Computed values

compound & space group & case & theory & remark & result & observed \\
\hline
HgSb2O6 & P-31m & (0001) surface plane & r2SCAN+rVV10 & - & valence band maximum below the vacuum level 7.5 eV & - \\
EuInCl3 & Cmcm & - & hybrid DFT (HSE06) & - & calculated E_gap 2.3 eV & - \\
Co2TiGe & Fm-3m & - & DFT (r2SCAN) & - & shear modulus G 99 GPa; elastic modulus (E) 255 GPa & - \\
RhZnAl2 & I4/mmm & - & DFT (r2SCAN) & - & shear modulus G 51.9 GPa; elastic modulus (E) 140 GPa & - \\
CaCoSc2SbI4 & R3m & - & hybrid DFT (HSE06) & - & calculated E_gap 1.3 eV & - \\
MnFe3Si4 & Im-3m & - & a learned potential, on a structure that the potential relaxed and DFT didn't & - & volume after relaxation with a machine-learning interatomic potential instead of DFT 10.41 Å³ per atom; MLFF formation energy E_form of the MLFF-optimised structure without DFT re-optimisation -0.343 eV per atom; ML-potential decomposition energy (negative if stable, structure relaxed by the potential and not by DFT) 41 meV atom⁻¹ & - \\
Rb2Ti3InBi4 & R-3m & - & r2SCAN+rVV10 & - & average volume per atom 30 Å³ per atom & - \\
Mg3Te2I2 & P-3m1 & - & hybrid DFT (HSE06) & - & calculated E_gap 2.5 eV & - \\
KC3ON4H & C2/c & treated as non-magnetic & DFT (r2SCAN) & - & crystal density 2.11 g/cm3; cohesive energy per atom 5.27 eV per atom & - \\
LiY7Ni7SiF40 & P1 & - & r2SCAN+U & - & crystal density 3.88 g/cm3 & - \\
Hf3GaC & Cmcm & - & DFT (r2SCAN) & - & formation energy from the elements -0.8 eV per atom & - \\
BaCaSiO4 & Pnma & - & DFT (r2SCAN) & - & average volume per atom 15 Å³ per atom & BaCaSiO4 (P63mc): volume = 13.17 Å³/atom (diffraction) \\
Si2As2H7 & P-1 & - & DFT (r2SCAN) & - & calculated E_g (direct) 2.77 eV & - \\
Sm5Pt2Sb & I4/mcm & (001) surface & DFT (r2SCAN) & - & surface energy per unit area 0.8 J m-2 & - \\
Ni3Mn3(AsO4)4 & R32 & - & r2SCAN+U & the magnetic order is undecided & largest atom-resolved magnetic moment 4.16 Bohr magnetons; J_s 0.24 T; E(lowest non-FM order) − E(FM) -13 meV per magnetic atom & - \\
KPb14RuO16 & P4mm & - & hybrid DFT (HSE06) & - & calculated E_gap 2.4 eV & - \\